Computed values

| compound | symmetry | system | theory | remark | volume [Å³/atom] | observed |
|---|---|---|---|---|---|---|
| BiSb (bismuth antimonide) | R3m, No. 160 | - | BEEF-vdW | - | 36 | - |
| Ti3V3MoMn | R-3 | - | MACE-MPA-0 (machine-learned potential) | - | 15 | - |
| Pt8Zr | I4/mmm | - | GGA-PBEsol | - | 15 | - |
| cubic scandium dodecaboride | - | - | HISS | - | 8 | volume = 7.80 Å³/atom (diffraction) |
| Ge₃Sn₂SeTe₄ | Imm2, No. 44 | - | r²SCAN | - | 29 | - |
| Co₂PdGe₂ | P4/mbm, No. 127 | - | MACE-MPA-0 (machine-learned potential) | - | 13 | - |
| AlAsO₄ (aluminium arsenate) | C222₁, No. 20 | - | HSE | - | 16 | AlAsO4 (P3121): volume = 13.66 Å³/atom (diffraction) |
| Ga₂Sb₂Se₃Te₃ | Imm2, No. 44 | - | PET-MAD-S 1.6 (machine-learned potential) | doubtful: it relaxed to a cell whose proportions differ from the given one's by over 8% | 27 | - |
| SnCu₄Sc | F4̄3m, No. 216 | - | r²SCAN-L | - | 15 | - |
| Ga₄InP₃Sb₂ | Imm2, No. 44 | - | SevenNet-0 (machine-learned potential) | - | 25 | - |
| Sc₃S | Cmcm, No. 63 | uniaxial strain ∥ [010]: -3% | MACE-MPA-0 (machine-learned potential) | - | 20 | - |
| SrCaAuN | Cmcm | - | GGA-PBEsol | - | 21 | - |
| In₂BaB₂O₇ | Cmcm, No. 63 | - | r²SCAN | - | 14 | - |
| AlGaRh₂Hf₂ | P6̄m2, No. 187 | - | HSE | - | 17 | - |
| Ba₂NaRbP₂ | P4̄m2, No. 115 | - | MS-B86bl | - | 37 | - |
| Ti2MnPt2CoAl2 | C222 | P-4m2 order | r²SCAN | doubtful | 14 | - |
| CoAsS | Pmn21 | started as Pmn21 | PET-OMat-S (machine-learned potential) | - | 15 | CoAsS (Pca21): volume = 14.49 Å³/atom (diffraction) |
| ordered GaSe₀.₅S₀.₅ | R3m, No. 160 | R3m ordering, 50% unlike pairs | r²SCAN+D3(BJ) | - | 23 | - |
| C₁₂Cl₈N₄O₂ | C2/m, No. 12 | - | r²SCAN+D3(BJ) | - | 16 | - |
| Zn8AlGa | C2/m | -0.5% biaxial strain in the (001) plane | HSE | doubtful: it relaxed to a cell whose proportions differ from the given one's by over 8% | 15 | - |
| LaVO₃ (lanthanum vanadium trioxide) | Imma, No. 74 | - | r²SCAN | - | 12 | LaVO3 (Pnma): volume = 12.11 Å³/atom (diffraction) |
| CuAl2-type dichromium boride | - | under biaxial strain of +1% in the (001) plane | r²SCAN | - | 9 | unstrained Cr2B (I4/mcm): volume = 9.67 Å³/atom (diffraction) |
| InTi₃ | P4/mmm, No. 123 | - | MACE-MPA-0 (machine-learned potential) | doubtful: it relaxed to a cell whose proportions differ from the given one's by over 8% | 18 | - |
| CoNi12Ag3 | P4/mmm | - | HSE | doubtful: the cell isn't fully relaxed | 13 | - |
| AuNb₈ | I4/mmm, No. 139 | - | GFN1-xTB (tight binding) | - | 18 | - |
| W8Pt | I4/mmm | at 12 GPa | GAM | - | 15 | - |
| SnGeSSe₃ | P2₁/m, No. 11 | - | r²SCAN+D3(BJ) | - | 24 | - |
| Hf5C3P2 | R-3m | - | GGA-PBEsol | - | 14 | - |
| C16H2Br2F10N4 | P-1 | at 4 GPa | vdW-DF2 | - | 11 | C16H2Br2F10N4 (P-1) at ambient pressure: volume = 12.45 Å³/atom (100 K, diffraction) |
| TaTiGe₂Si₂ | F222, No. 22 | - | optB88-vdW | - | 16 | - |
| HfSe | P63/mmc | - | r²SCAN | - | 19 | - |
| CuCo₇ | Fm3̄m, No. 225 | - | BEEF-vdW | - | 11 | - |